With PBEsol, we obtain for VNiAu (space group Imm2) an atomic volume of 13.3 A^3/atom.
With PBE+rVV10L, we obtain for zincblende gallium mononitride an atomic volume of 11.7 A^3/atom. In experiments on GaN (P63mc), the volume is 11.52 Å³/atom (diffraction).
With GFN1-xTB (tight binding), we obtain for SiGe$_{3}$C$_{4}$ (space group P$\bar{4}$3m) (+1.5% (111) biaxial strain) an atomic volume of 12.4 A^3/atom.
With PBEsol, we obtain for TiNbN2 (space group C2/m) an atomic volume of 9.9 A^3/atom.
Calculations on cuprous aluminum tetrabromide (space group Cmmm) with PBE+D3(BJ) yield an atomic volume of 24.5 A^3/atom. As measured, CuAlBr4 (P-42c) has a volume of 29.04 Å³/atom (293 K, diffraction).
With MACE-MPA-0 (machine-learned potential), we obtain for LaYAl$_{2}$O$_{6}$ (space group R32) (ε_[0001] = +1.2%, uniaxial) an atomic volume of 10.9 A^3/atom.
Calculations on InGaAlSb3 (space group P3m1) with PET-OMat-S (machine-learned potential) yield an atomic volume of 32.2 A^3/atom.
Calculations on La$_{3}$Ti$_{2}$N$_{3}$O$_{4}$ (space group I$\bar{4}$m2) (-4.5% (001) biaxial strain) with CHGNet 0.3.0 (machine-learned potential) yield an atomic volume of 13.1 A^3/atom.